DFT results

Compound  Space group  Case  Method  Remark  Result  lab value
Mg<sub>3</sub>O<sub>4</sub>Zn  Cmmm, no. 65  -  revPBE  doubtful: it includes the strain energy of another functional's geometry  E<sub>form</sub> -2.2 eV/atom  -
Al<sub>3</sub>O<sub>6</sub>Sc  Cm, no. 8  -  PW91  -  hole conductivity effective mass (directional harmonic mean) 4.275 m_0  -
Bi<sub>2</sub>MnTe<sub>4</sub>  R-3m, no. 166  -  r2SCAN meta-GGA  -  largest local magnetic moment (spin contribution) 4.345 μ_B  ordered moment = 4.04 μB (for Mn, 10 K, neutron powder diffraction)
Al<sub>2</sub>Ga<sub>4</sub>N<sub>8</sub>ScY  I-4m2, no. 119  -  PET-OMAD-S (machine-learned potential)  -  elastic tensor component C<sub>44</sub> 79.61 GPa  -
Ag  Fm-3m, no. 225  -  optB88-vdW  -  electronic DOS in a window of about ±0.2 eV centered on the Fermi energy 0.272 states/eV per atom; mean Fermi speed 14.07 10⁵ m/s; G<sub>H</sub> 27.59 GPa; Young's modulus (Voigt–Reuss–Hill average) 75.66 GPa; elastic tensor component C<sub>11</sub> 117.6 GPa; elastic tensor component C<sub>12</sub> 87.98 GPa  shear modulus = 30.3 GPa (fcc), Young's modulus = 83 GPa (polycrystal, annealed, commercial purity), C11 = 124 GPa (A1, single crystal, 298 K, adiabatic), C12 = 89.7 GPa (single crystal, 293 K, isothermal)
hexagonal Li<sub>3</sub>Sb  P6<sub>3</sub>/mmc, no. 194  -  PET-MAD-S 1.6 (machine-learned potential)  without LO-TO splitting  maximum zone-center phonon frequency (no LO-TO splitting) 425 cm⁻¹  -
Co<sub>3</sub>Mn<sub>3</sub>Sn<sub>2</sub>  Amm2, no. 38  -3% biaxial strain in the (001) plane, other dimensions held  r2SCAN meta-GGA  doubtful  strain energy 20.15 meV atom⁻¹; mean biaxial stress (tension positive) -7.617 GPa  -
Cu<sub>4</sub>Mg<sub>3</sub>O<sub>7</sub>  R3m, no. 160  -  MACE-MPA-0 (machine-learned potential)  -  lowest optical phonon frequency at Γ (imaginary shown as negative) 30.75 cm⁻¹  -
AlN<sub>2</sub>Y  P-4m2, no. 115  -  MACE-MPA-0+D3(BJ) (machine-learned potential)  -  lowest optical phonon frequency at Γ (imaginary shown as negative) 214.1 cm⁻¹  -
MoS<sub>6</sub>TaV<sub>2</sub>  R3, no. 146  -  DFT (PBE)  not the ground state  electronic DOS in a window of about ±0.2 eV centered on the Fermi energy 0.591 states/eV per atom; spin polarisation near the Fermi level 58.33 %; largest local magnetic moment (spin contribution) 1.302 μ_B  -
zinc-blende AlAs  F-43m  -1.5% uniaxial strain along [111]  WC  -  computed E<sub>gap</sub> 1.2 eV  unstrained AlAs (F-43m): band gap = 2.16 eV (approximate)
Al<sub>5</sub>Ni<sub>4</sub>Pt  P4/mmm, no. 123  -  r2SCAN meta-GGA  -  computed E<sub>gap</sub> 0.0 eV  -
α-cristobalite O<sub>2</sub>Si  -  -1.2% uniaxial strain along [100]  non-SCC DFTB (tight binding)  -  volume 13 Å³ per atom  unstrained O2Si (P41212): volume = 14.27 Å³/atom (diffraction)
CoFe<sub>2</sub>Pt  Pmmm, no. 47  -  PET-OMat-S (machine-learned potential)  -  volume 13 Å³ per atom  -
Mo6SnS8  R-3  +0.8% biaxial strain in the (10-10) plane  SevenNet-0 (machine-learned potential)  -  strain energy 0.752 meV atom⁻¹; mean biaxial stress (tension positive) 0.800 GPa  -
AlB<sub>2</sub>N<sub>3</sub>  Fmm2, no. 42  -  DFT-LDA  doubtful: it includes the strain energy of another functional's geometry  E<sub>form</sub> -1.2 eV/atom  -
PbHgSe2  P3m1  -  r2SCAN meta-GGA  -  average electron effective mass 0.15 m_0  -
Hf<sub>2</sub>KO<sub>6</sub>Ti  Amm2, no. 38  -  MACE-MPA-0+D3(BJ) (machine-learned potential)  -  volume 14 Å³ per atom  -
GeSe  -  sheet, +3% biaxial strain in its plane  r²SCAN+rVV10  -  E<sub>vac</sub> − E<sub>VBM</sub> 4.8 eV  -
Co<sub>2</sub>Fe<sub>3</sub>Pd  P4/mmm, no. 123  -  DFT-LDA  -  electronic DOS in a window of about ±0.2 eV centered on the Fermi energy 0.734 states/eV per atom; spin polarisation near the Fermi level -57.86 %; largest local magnetic moment (spin contribution) 2.827 μ_B  -
Cd2ZnTe3  Cmc21  -  DFT-LDA  -  computed E<sub>gap</sub> 0.6 eV  -
GeF2  Pnma  -  DFT (PBE)  without LO-TO splitting  maximum zone-center phonon frequency (no LO-TO splitting) 519 cm⁻¹  -
Mn2AlC2  Cmmm  -  r2SCAN meta-GGA  doubtful: it includes the strain energy of another functional's geometry  E<sub>form</sub> 0.5 eV/atom  -
VMoN2  P-3m1  -  DFT-LDA  -  volume 9 Å³ per atom  -